Simulation summary

Task: estimate the r2SCAN meta-GGA result for zinc beryllium chloride (ZnBe2Cl6) (No. 72).
Answer: high-frequency dielectric constant ε_∞ 2.66

Q: What does r2SCAN meta-GGA give for rutile GeO2 (P42/mnm)?
A: The high-frequency dielectric constant ε_∞ is 4.05, the lowest zone-centre optical mode frequency is 172 cm-1, the maximum phonon frequency ω_max at Γ (with NAC) is 843 cm-1 and the mean wavenumber of the polar vibrational modes is 349 cm-1.
In the lab, it shows an electronic permittivity of 4.4 (along c).

Q: What does r2SCAN meta-GGA give for cubic ZnC2N2 (No. 215)?
A: The high-frequency dielectric constant ε_∞ is 2.21, the lowest zone-centre optical mode frequency is 64 cm-1, the maximum phonon frequency ω_max at Γ (with NAC) is 2285 cm-1 and the mean wavenumber of the polar vibrational modes is 206 cm-1.

Q: What does r2SCAN meta-GGA give for cerium hafnium oxide (CeHfO4) (No. 4)?
A: The high-frequency dielectric constant ε_∞ is 5.98, the lowest zone-centre optical mode frequency is 79 cm-1, the maximum phonon frequency ω_max at Γ (with NAC) is 710 cm-1 and the mean wavenumber of the polar vibrational modes is 155 cm-1.

Q: What does r2SCAN meta-GGA give for Mg3B2O6 (No. 58)?
A: The high-frequency dielectric constant ε_∞ is 2.75, the lowest zone-centre optical mode frequency is 155 cm-1 and the maximum phonon frequency ω_max at Γ (with NAC) is 1421 cm-1.

Task: estimate the r2SCAN meta-GGA result for AgScS2 (P-3m1).
Answer: high-frequency dielectric constant ε_∞ 9.12

Q: What does r2SCAN meta-GGA give for orthorhombic TaLaO4?
A: The high-frequency dielectric constant ε_∞ is 4.69, the lowest zone-centre optical mode frequency is 54 cm-1, the maximum phonon frequency ω_max at Γ (with NAC) is 851 cm-1 and the mean wavenumber of the polar vibrational modes is 120 cm-1.
In experiments on TaLaO4 (monoclinic P21/c), the electronic permittivity is 4.63 (ceramic, 300 K, infrared reflectivity fit).

Task: estimate the r2SCAN meta-GGA result for KCa4B3O9 (No. 38).
Answer: high-frequency dielectric constant ε_∞ 2.99, frequency of the lowest-lying optical mode 45 cm-1, maximum phonon frequency ω_max at Γ (with NAC) 1420 cm-1 and inverse effective dielectric constant (1/ε_∞ − 1/ε_0) 0.295

Q: What does r2SCAN meta-GGA give for Hg2GeSe4 (I-4)?
A: The high-frequency dielectric constant ε_∞ is 9.43.

Q: What does r2SCAN meta-GGA give for lithium magnesium zinc phosphide (LiMgZn3P3) (No. 8)?
A: The high-frequency dielectric constant ε_∞ is 9.09.

Q: What does r2SCAN meta-GGA give for Y2CI2 (P-3m1)?
A: The high-frequency dielectric constant ε_∞ is 7.67.

Q: What does r2SCAN meta-GGA give for beryllium thorium oxide (BeThO3) (No. 11)?
A: The high-frequency dielectric constant ε_∞ is 4.04.

Task: estimate the r2SCAN meta-GGA result for ordered SbSeI0.5Cl0.5 (No. 31).
Answer: high-frequency dielectric constant ε_∞ 8.45

Task: estimate the r2SCAN meta-GGA result for NaNbB2O6 (Cc).
Answer: high-frequency dielectric constant ε_∞ 3.23

Task: estimate the HSE06 hybrid DFT result for ScCN2F (No. 47).
Answer: high-frequency dielectric constant ε_∞ 3.33, lowest zone-centre optical mode frequency 167 cm-1 and maximum phonon frequency ω_max at Γ (with NAC) 2314 cm-1

Task: estimate the r2SCAN meta-GGA result for Cs2NaNbS4 (I-42m).
Answer: high-frequency dielectric constant ε_∞ 3.80